Computed values

compound; space group; system; lab value; theory; result
MoSiC₂; P6₃mc; -; -; r2SCAN; magnetic moment 0.00 μB per atom
RbTlGa2Te3; C2/m; (110) surface; -; r²SCAN+rVV10; surface energy 0.36 J/m²
HgGaAlSiAs₄; I-4; -; -; r²SCAN+rVV10; magnetic moment 0.00 μB per atom
NaLi₂Ga; Fm-3m; -; -; r2SCAN; magnetic moment 0.00 μB per atom
PbTi2SnW2O12; P1; -; -; r2SCAN; magnetic moment 0.00 μB per atom
InAlAs₂; R3m; carriers: holes; -; PBEsol, with HSE06's band energies; "hole mobility from full matrix elements, along the best axis 580 cm²/(V s); hole mobility in the basal plane, where the crystal is tetragonal, trigonal or hexagonal 580 cm²/(V s); hole mobility along c, where the crystal is tetragonal, trigonal or hexagonal 120 cm²/(V s); weighted hole mobility, the mobility times the density-of-states mass to the power 3/2 98 cm²/(V s); momentum relaxation time of holes 87 fs; size of the Seebeck coefficient with 10¹⁸ holes per cm³, by that model 330 μV/K"
SrTeO3; C2/m; -; SrTeO3 (C2): volume 17.89 Å³/atom (295 K, diffraction); HSE06; volume 18.9 Å³ per atom
Li2CuTaTe2S2; Cmm2; -; -; HSE06; formation energy -0.90 eV per atom
GaAl2P3; R3m; -; -; HSE06; "calculated least direct gap 2.87 eV; calculated band gap with spin-orbit coupling 2.53 eV"
BaCdSnP₂; R-3m; -; -; r²SCANh; "calculated least direct gap 0.65 eV; density 5.34 g/cm³; energy above competing phases 35 meV/atom"
TiVFe₄Ge₂; R-3m; -; -; r2SCAN; "shear modulus 100 GPa; Young's modulus 246 GPa"
La2Fe2Si2N; C2/m; -; -; r2SCAN; formation energy -0.75 eV per atom
Zr₃O₂; Amm2; -; -; r2SCAN; "density 6.70 g/cm³; cohesive energy 6.86 eV/atom; states at Fermi level 0.169 per eV per atom"
Ga₃GeSbSiSe₃; P2₁; -; -; r²SCANh; volume 25.1 Å³ per atom
NaGa3N3H; Cmc21; -; -; HSE06; volume 11.9 Å³ per atom
hafnium diphosphate (HfP₂O₇); P2₁2₁2₁; -; -; HSE06; calculated band gap 7.27 eV